First-principles data

DFT-LDA run on orthorhombic SnSi₄Ge₃C₂ in #44 finished: density of states N(E) averaged over approximately E_F ± 0.4 eV = 0.139 states/eV per atom
PET-OMat-S (machine-learned potential) run on tetragonal SrS₃ in #113 (remark: without LO-TO splitting) finished: highest phonon wavenumber at q = 0 (without LO–TO splitting) = 448 cm^-1
DFT (PBEsol) run on rhombohedral Sr₃Ta₂O₈ in #166 (remark: doubtful) finished: hole effective mass m_h* harmonically averaged over directions = 2.143 m0
hybrid DFT (HSE06) run on rhombohedral Cd₃Zn₂Se₂Te₃ in #160 finished: theoretical direct band gap = 1.207 eV
hybrid DFT (HSE06) run on rhombohedral CdZn₄S₂Te₃ in #160, +1.6% biaxial strain in the (10-10) plane, other dimensions held finished: theoretical direct band gap = 1.199 eV, E_strain = 5.142 meV atom⁻¹, avg. in-plane stress (+ = tension) = 1.881 GPa
hybrid DFT (HSE06) run on trigonal MgZnTe₂ in #156 finished: theoretical direct band gap = 2.241 eV
PET-OMat-S (machine-learned potential) run on trigonal NaAuCdS₂ in #156 finished: mean atomic volume = 23 Å³ per atom
optB88-vdW run on C5H3ClN2O2 in P1 finished: mean atomic volume = 11 Å³ per atom; vs observed: volume = 11.50 Å³/atom (100 K, diffraction)
DFT-LDA run on trigonal Fe₅Pb in #164 (remark: doubtful: it includes the strain energy of another functional's geometry) finished: formation energy = 0.4 eV per atom
DFT (PBEsol) run on Na2CuSiS2Se2 in Fmm2 finished: formation energy = -0.6 eV per atom
r2SCAN+rVV10 run on cubic LiTiRhPb in #216, at 2.5 GPa finished: mean atomic volume = 16 Å³ per atom
PET-OMat-S (machine-learned potential) run on NbAs2 in C2/m, -3% biaxial strain in the (100) plane finished: frequency of the lowest Γ-point optical mode (negative values denote imaginary frequencies) = 106.8 cm^-1
hybrid DFT (HSE06) run on Cu2SnTe3 in Imm2, -1.6% biaxial strain in the (001) plane (remark: doubtful) finished: theoretical bandgap = 0.3 eV
DFT (r2SCAN) run on Hg3STeSe in P21 finished: maximum zone-centre phonon frequency ω_max of the modelled cell = 252.0 cm^-1, mixing energy relative to Hg₃SSe₂ and Hg₃STe₂ in the Cmc21 structure = 2.521 meV atom⁻¹
hybrid DFT (HSE06) run on LaLuScCd3 in I4/mmm finished: formation energy = -0.3 eV per atom
BEEF-vdW run on orthorhombic ScTi₂B₄ in #71 finished: density of states N(E) averaged over approximately E_F ± 0.2 eV = 0.470 states/eV per atom
PET-OMAD-S (machine-learned potential) run on tetragonal ScTaO₄ in #119, -2.25% uniaxial strain along [001] finished: E_strain = 2.622 meV atom⁻¹, applied uniaxial stress (σ > 0 for tension) = -2.886 GPa
LAK run on tetragonal TiCoSb in #129 finished: formation energy = -0.2 eV per atom
PBEsol+D3 run on orthorhombic Ca₂PF in #59, +1% biaxial strain in the (001) plane finished: E_strain = 1.440 meV atom⁻¹, avg. in-plane stress (+ = tension) = 1.101 GPa
optB88-vdW run on orthorhombic SnPb₃C₂Ge₂ in #25 finished: theoretical bandgap = 0.0 eV
DFT (PBEsol) run on IrPdSi2 in Pmc21 finished: intrinsic resistivity at 300 K = 41 uOhm cm
DFT (r2SCAN) run on monoclinic HfSnO₄ in #13 finished: mean Sn-site bond distance (CN = 6) = 2.070 angstrom
DFT (PBEsol) run on tetragonal Ir₂PdZn₄ in #139 finished: density of states N(E) averaged over approximately E_F ± 0.2 eV = 0.216 states/eV per atom, G_VRH = 74.76 GPa, modulus of elasticity (Hill average) = 196.3 GPa, elastic stiffness c11 = 224.7 GPa, elastic stiffness c12 = 144.3 GPa, elastic stiffness c13 = 145.6 GPa
rev-vdW-DF2 run on orthorhombic Li₂Na₂HfTe₄ in #21 (remark: doubtful) finished: electron effective mass m* = 0.79 m0
PET-OMat-S (machine-learned potential) run on cubic Ir₇Cu in #225 (remark: without LO-TO splitting) finished: highest phonon wavenumber at q = 0 (without LO–TO splitting) = 202 cm^-1
DFT (PBEsol) run on trigonal Ti₃CN₂ in #164 finished: mean atomic volume = 9 Å³ per atom
optB88-vdW run on γ-TiAl in #123 finished: mean atomic volume = 16 Å³ per atom
r2SCAN0 run on Ba2Bi2O2S3 in C2/m, -0.75% biaxial strain in the (100) plane finished: theoretical direct band gap = 3.198 eV
hybrid DFT (HSE06) run on HfTiLi in P4/nmm finished: density of states N(E) averaged over approximately E_F ± 0.2 eV = 0.445 states/eV per atom, G_VRH = 29.39 GPa, modulus of elasticity (Hill average) = 72.05 GPa, elastic stiffness c11 = 119.8 GPa, elastic stiffness c12 = 54.28 GPa, elastic stiffness c13 = 20.17 GPa
SevenNet-0 (machine-learned potential) run on CdPtNiPb in F-43m finished: mean atomic volume = 18 Å³ per atom
LMBJ run on monoclinic Na₂Hg₂TeSe in #12 finished: hole effective mass m_h* harmonically averaged over directions = 0.532 m0
HSEsol run on rhombohedral Pb₂IrBiO₆ in #148 finished: theoretical bandgap = 0.0 eV